Crystal, Space group, System, observed, Method, Result
Mg4NiRh, P6222, "(20-23) surface, no spin", -, r²SCAN+rVV10, work function 3.78 eV
GaSe, Pnnm, -, GaSe (P63/mmc): volume 24.13 Å³/atom (diffraction), r2SCAN, volume 26.3 Å³ per atom
Al₃BC, P6₃cm, -, -, HSEsol, volume 11.9 Å³ per atom
PbPr2I2, R-3m, -, -, r²SCAN+rVV10, volume 38.8 Å³ per atom